DFT results

## ScGe2SbSe5 (space group P3m1)
HSE06 results
calculated minimum direct band gap: 0.924 eV

## chalcopyrite CdGeAs2 (110) (space group I-42d), 8.4 Å thick film
LDA results
calculated minimum direct band gap: 0.821 eV
experiment: bulk CdGeAs2 (I-42d): band gap 0.57 eV

## PdNi (space group R-3m), Al-on-Ni substitution (Al_Ni), doped with 6.25% aluminum
LDA results
lattice constant a: 2.637 Å
lattice constant c: 12.39 Å
mean distance between the dopant and its 12 nearest neighbours: 2.625 Å
ΔV/V (per-atom volumes): 0.552 %

## AgIn (space group P-6m2), (11-20) surface, 4.9 Å film
PET-OMat-S (machine-learned potential) results
γ_surf: 0.5 J m-2